First-principles data

Compound & Symmetry & Case & expt. & Functional & Remark & Result \\
\hline
BaZnGa2Al & I-4m2, No. 119 & +1% axial strain in the [001] direction & - & PBEsol & - & lowest zone-center optical phonon frequency (negative if imaginary) 74.29 cm-1 \\
In5GaP6 & P31m, No. 157 & - & - & SCAN & - & calculated band gap 1.1 eV \\
Sn2ZrS3Te3 & P3m1, No. 156 & - & - & optB88-vdW & - & cell volume per atom 28 Å^3/atom \\
Li2PbI4 & C2/m, No. 12 & - & - & HISS+SOC & - & calculated direct band gap 3.049 eV \\
GaAl2BSb4 & P3m1, No. 156 & - & - & optB88-vdW & doubtful: it includes the strain energy of another functional's geometry & ΔHf 0.1 eV atom⁻¹ \\
InSn & Fddd, No. 70 & - & - & MACE-MPA-0 (machine-learned potential) & doubtful: it relaxed to a cell whose proportions differ from the given one's by over 8% & cell volume per atom 27 Å^3/atom \\
CsPbSb & P3m1, No. 156 & - & - & r²SCAN & - & highest Γ-point phonon frequency of the simulation cell 135.3 cm-1 \\
CrMnAl & I4mm, No. 107 & - & - & PBEsol & - & lowest zone-center optical phonon frequency (negative if imaginary) 280.6 cm-1 \\
MgGa2Se3Te & P1, No. 1 & +1.5% strain along the [010] axis, no transverse cell relaxation & - & r²SCAN & - & lowest zone-center optical phonon frequency (negative if imaginary) 70.04 cm-1; ⟨ε∞⟩ 6.247; zero-frequency electronic refractive index (directional average) 2.499 \\
ScPtAl & P-62m & - & - & PET-MAD-S 1.6 (machine-learned potential) & without LO-TO splitting & highest Γ-point phonon frequency 323 cm-1 \\
Li2Ga2SeTe3 & C2, No. 5 & - & - & r²SCAN & - & hole eff. mass (directional harmonic avg.) 0.399 m0 \\
MgZnO2 & P4/mmm, No. 123 & - & - & PBEsol & - & ΔHf -2.1 eV atom⁻¹ \\
TaSiP & P4/nmm & - & - & r²SCAN & - & theoretical density 8.808 g/cm³; mean nearest-neighbour (NN) spacing 2.551 Å; lattice parameter along the a axis 3.425 Å; cell parameter along the c axis 7.714 Å; avg. NN distance at the P site (9 neighbors) 2.759 Å \\
LaPdZnGe2 & I-4m2 & +2% biaxial strain in the (110) plane & - & MS2 & - & electronic density of states near the Fermi level (within about 0.2 eV) 0.251 states/eV per atom \\
BaZn3Al & I4mm, No. 107 & - & - & PET-OMat-S (machine-learned potential) & - & bulk modulus B 41 GPa \\
CsKBr2 & R-3m, No. 166 & pressure: 2 GPa & - & HSE12 & without LO-TO splitting & highest Γ-point phonon frequency 136 cm-1 \\
InGa2AlP3Sb & Cm, No. 8 & - & - & PET-OMAD-S (machine-learned potential) & - & bulk modulus B 67 GPa \\
Fe2PbO4 & Fd-3m & - & - & PBEsol & not the ground state & electron spin polarization in an energy window around EF -36.34 %; G_VRH 18.13 GPa; VRH Young's modulus 52.04 GPa; second-order elastic constant C11 161.0 GPa; second-order elastic constant C12 121.1 GPa; second-order elastic constant C44 17.02 GPa \\
Zr3Sc3Ru2Pd4 & I4/mmm & -1.6% biaxial strain in the (110) plane & - & HSE06 & - & electronic density of states near the Fermi level (within about 0.4 eV) 0.491 states/eV per atom; E_strain 7.943 meV/atom; average in-plane stress (tensile positive) -4.551 GPa \\
CsInBiH & P3m1, No. 156 & - & - & LDA & - & ΔHf -0.3 eV atom⁻¹ \\
MoCo3 & Pm-3m, No. 221 & - & MoCo3 (P63/mmc): volume = 11.69 Å³/atom (diffraction) & PBEsol & - & cell volume per atom 11 Å^3/atom \\
Mn2FeIn & F-43m, No. 216 & fixed Mn2FeAl cell & - & r²SCAN & - & mean nearest-neighbour (NN) spacing 2.589 Å; avg. NN distance at the In site (8 neighbors) 2.589 Å \\
Al5P2Sb3 & I-4m2, No. 119 & - & - & PET-MAD-S 1.6 (machine-learned potential) & - & G_VRH 34.29 GPa; VRH Young's modulus 86.44 GPa; second-order elastic constant C11 110.7 GPa; second-order elastic constant C12 24.52 GPa; second-order elastic constant C13 44.80 GPa; second-order elastic constant C33 91.59 GPa \\
GaIn2As2Sb & I-4m2, No. 119 & - & - & LDA & - & second-order elastic constant C44 35.57 GPa; Poisson's ratio (Hill) 0.296; Vickers hardness (empirical model) 4.216 GPa; longitudinal wave velocity of the polycrystalline aggregate 4.086 km s⁻¹; isotropic aggregate VS 2.198 km s⁻¹; Debye characteristic temperature from elastic data 242.5 K \\
Cs2HgClBr3 & Immm, No. 71 & - & - & r²SCAN & - & lowest zone-center optical phonon frequency (negative if imaginary) 31.74 cm-1; ⟨ε∞⟩ 3.364; zero-frequency electronic refractive index (directional average) 1.834 \\
ZrV2S2Se4 & C2, No. 5 & - & - & r2SCAN+rVV10 & - & lowest zone-center optical phonon frequency (negative if imaginary) 86.88 cm-1 \\
Ta2Cu & I4/mmm, No. 139 & - & - & N12 & - & lowest zone-center optical phonon frequency (negative if imaginary) 110.6 cm-1 \\
TaRh2Al & I4/mmm, No. 139 & - & - & optPBE-vdW & doubtful: it includes the strain energy of another functional's geometry & ΔHf -0.7 eV atom⁻¹ \\
AgYAl4 & Immm & - & - & LDA (VWN) & - & electronic density of states near the Fermi level (within about 0.2 eV) 0.411 states/eV per atom \\
NiAu7 & Fm-3m, No. 225 & - & - & OFR2 & - & cell volume per atom 16 Å^3/atom \\
Li2GaAlO4 & I-4, No. 82 & - & - & RPA@r2SCAN & - & ΔHf -2.6 eV atom⁻¹ \\
orthorhombic Ag3Sn & - & under biaxial strain of +2% in the (001) plane, other dimensions fixed & - & WC & - & electronic density of states near the Fermi level (within about 0.2 eV) 0.264 states/eV per atom \\